First-principles data

1. InGa3N2As2 in Pm: PET-MAD-S 1.6 (machine-learned potential) volume 17.5 Å³ per atom
2. 3C-SiC in F-43m, at 5 GPa: DFT-LDA volume 9.9 Å³ per atom [experimental value: SiC (F-43m) at ambient pressure: volume = 10.35 Å³/atom (diffraction)]